Simulation summary

ordered GeTe<sub>0.5</sub>Se<sub>0.5</sub> (Pmc2<sub>1</sub>) by rVV10 => computed smallest direct gap 0.547 eV
Zr<sub>3</sub>GeO<sub>8</sub> (Cm) by HSEsol => computed smallest direct gap 5.616 eV
W3MoSe8 (P-6m2) by DFT-PBE => computed smallest direct gap 1.288 eV
Al2TaNbO8 (Cm) by DFT-PBEsol => computed smallest direct gap 3.920 eV
CaCd<sub>2</sub>ZnO<sub>4</sub> (Pm), applied [010]–[001] shear of +3.6% by HSE06@PBE => computed smallest direct gap 1.998 eV
scandium aluminate perovskite (Pnma) by DFT (LDA) => computed smallest direct gap 4.777 eV
Ba<sub>2</sub>PCl (R-3m), +3% biaxial strain parallel to (10-10) by HSE06@PBE => computed smallest direct gap 1.845 eV
BaPbSn2S4 (C2/m), +1.5% biaxial strain in the (010) plane by GW (G0W0@PBE) => computed smallest direct gap 1.474 eV
ordered GaTe<sub>0.5</sub>Se<sub>0.5</sub> (P-6m2), under uniaxial strain of -1.6% in the [1-100] direction by HSE06@PBE => computed smallest direct gap 0.888 eV [expt.: GaTe0.5Se0.5 (alloy, monoclinic, C2/m): band gap 1.8 eV (nanostructure, photoluminescence)]
thallium tetrafluoroaluminate (P4/mmm), under uniaxial strain of -1.5% in the [001] direction by DFT-PBEsol => computed smallest direct gap 4.293 eV
MgZn<sub>2</sub>O<sub>3</sub> (Cmc2<sub>1</sub>) by GLLB-SC => computed smallest direct gap 3.513 eV [expt.: MgZn2O3 (alloy, P63mc): band gap 3.99 eV (film, optical transmission)]
Cd2Bi2S4IBr (Cm), +1.2% biaxial strain in the (001) plane by HSE06@PBE => computed smallest direct gap 2.475 eV